DFT results

With r2SCAN, we obtain for La₄GaSn₃ [Pmm2] a shear modulus of 32.1 GPa, a Young's modulus (Y) of 81.2 GPa, a Poisson coefficient of 0.27, a crystal density of 6.50 g cm⁻³, a bulk modulus under hydrostatic loading of 58.0 GPa and a universal elastic anisotropy index of 0.96.

With r2SCAN+U, we obtain for Ba₂GaMoO₆ [I4/mmm] a molybdenum 4d occupation number per atom of 3.6, a barycentre of the filled part of the Mo 4d band referenced to the valence band edge E_v of -4.83 eV, an oxygen 2p occupation number per atom of 5.1 and a barycentre of the filled part of the O 2p band referenced to the valence band edge E_v of -3.46 eV.

Calculations on Sr2Au6Si3 [P-62m] with r2SCAN yield a second-order elastic constant C11 of 140 GPa, a second-order elastic constant C12 of 74.2 GPa, a second-order elastic constant C13 of 48.9 GPa, a second-order elastic constant C33 of 128 GPa and a second-order elastic constant C44 of 16.6 GPa.

Calculations on Ba₄TiAs₄ [P4₂/nmc] with HSE06 yield a calculated E_g^dir of 1.29 eV and a bandgap calculated with spin–orbit coupling (SOC) of 1.14 eV.

With r2SCAN+rVV10, we obtain for C₁₃H₁₂N₂O₄ [P2₁] an average Bader volume per C atom of 8.8 Å^3, an average Bader volume per H atom of 6.0 Å^3, an average Bader volume per O atom of 15.4 Å^3 and an average Bader volume per N atom of 14.8 Å^3.

Calculations on C₁₁H₁₆Cl₄ [P2₁] with r2SCAN+rVV10 shifted to the HSE06 gap yield a refractive index at 589 nm for light polarized at 22° to a of 1.68, a refractive index n_b at 589 nm of 1.71 and a refractive index at 589 nm at 16° to the c axis of 1.72.

With r2SCAN, we obtain for Rh₄PdGa₃ [P4/mmm] a shortest Rh–Ga bond length of 2.57 Å and a shortest Rh–Pd bond length of 2.67 Å.

Calculations on C₁₀H₈I₃InO₂ [P1̄] with r2SCAN+rVV10 yield a cell volume per atom of 15.6 Å^3/atom. Experimentally, it has a volume of 15.97 Å³/atom (123 K, diffraction).

With HSE06, we obtain for SrHf₄N₆ [Cmcm] a calculated band gap of 1.39 eV.

Calculations on Tl₂Fe₂Cl₇ [Cm] with r2SCAN+U+rVV10 shifted to the HSE06 gap yield an index of refraction at 589 nm approximately perpendicular to the bc-plane of 1.93, a refractive index n_b at 589 nm of 1.94 and a refractive index at 589 nm at 6° to the c axis of 1.96.

With r2SCAN+rVV10, we obtain for C5H13NO7 [P21] a nitrogen 2p occupation number per atom of 4.1 and a barycentre of the filled part of the N 2p band referenced to the valence band edge E_v of -7.00 eV.

Calculations on Ca₂Zn [I4/mmm] with r2SCAN yield a second-order elastic constant C11 of 53.1 GPa, a second-order elastic constant C12 of 12.7 GPa, a second-order elastic constant C13 of 16.7 GPa, a second-order elastic constant C33 of 41.7 GPa, a second-order elastic constant C44 of 18.9 GPa and a second-order elastic constant C66 of 20.4 GPa.

Calculations on K₃Nb₃Si₂O₁₃ [P6̄2c] with r2SCAN yield a shortest Si–O bond length of 1.61 Å, a shortest Nb–O bond length of 1.95 Å and a shortest K–O bond length of 2.84 Å.

Calculations on BiMnIn2S6 [P-1] with r2SCAN yield an energy above hull (E_hull) of 94 meV per atom, an atomisation energy per atom of 3.44 eV per atom, a crystal density of 4.73 g cm⁻³ and a SOC-corrected formation energy of -0.601 eV per atom.

Calculations on RbTlCr₂O₈ [P3̄] with r2SCAN yield a hole effective mass in the ab plane of 4.0 m₀ and a hole effective mass along [001] of 4.7 m₀.

With r2SCAN, we obtain for Y₂Ni₄SbAs₃ [P4̄m2] a plasma frequency ω_p of 3.42 eV, a root mean square (RMS) electron velocity on the Fermi surface of 3.83 ×10⁵ m/s and a resistivity–mean free path product (ρλ) of 18.3 ×10⁻¹⁶ Ω m².

With r2SCAN, we obtain for La₂SeSF₂ [P4mm] an electron mass m* in the basal (ab) plane of 0.38 m₀ and a conduction-band effective mass along c of 1.1 m₀.

With r2SCAN, we obtain for CrRh₂Pd [R3̄m] an imaginary part of the interband dielectric function at 3 eV of 17 and an imaginary part of the interband dielectric function at 5 eV of 5.8.

Calculations on ScPt₆Al [P4/mmm] with r2SCAN yield an average Bader charge of Sc of 1.71 e, an average Bader charge of Pt of -0.64 e and an average Bader charge of Al of 2.14 e.

With r2SCAN+U, we obtain for CuGaRhO₄ [P4₁22] a rhodium 4d occupation number per atom of 7.3, a barycentre of the filled part of the Rh 4d band referenced to the valence band edge E_v of -2.49 eV, an oxygen 2p occupation number per atom of 5.0 and a barycentre of the filled part of the O 2p band referenced to the valence band edge E_v of -4.47 eV.

Calculations on FeRh₅Al₄ [P4/mmm] with r2SCAN yield a mean interband ε″ (800–2500 nm) of 24.

With r2SCAN, we obtain for Ca₂Pt₂Sn [C2/c] a reflectivity for light of wavelength 450 nm of 47 %, a reflectivity for light of wavelength 550 nm of 50 %, a reflectivity for light of wavelength 633 nm of 52 % and a reflectivity for light of wavelength 650 nm of 53 %.

With r2SCAN, we obtain for WPt [Amm2] an average Bader charge of W of 0.79 e and an average Bader charge of Pt of -0.79 e.

With r2SCAN+rVV10, we obtain for CsBaScBr₆ [P3̄1c] a hole effective mass in the ab plane of 16 m₀ and a hole effective mass along [001] of 5.8 m₀.